Calculated properties

BiTe4 [No. 166] by rev-vdW-DF2 => enthalpy of formation -0.04 eV per atom
wurtzite-stannite SnZnCu2S4 by DFT-HSE06 => enthalpy of formation -0.58 eV per atom [observed: SnZnCu2S4 (I-4): formation enthalpy -468 kJ/mol (at 298 K, by reaction calorimetry from simple sulphides)]
GeS2 [Pmc21] by r²SCAN+rVV10 => enthalpy of formation -0.37 eV per atom [observed: GeS2 (phase not stated): formation enthalpy -125.4 kJ/mol (298 K)]
NaBaTiNbO6 [Cm] by DFT-HSE06 => enthalpy of formation -2.89 eV per atom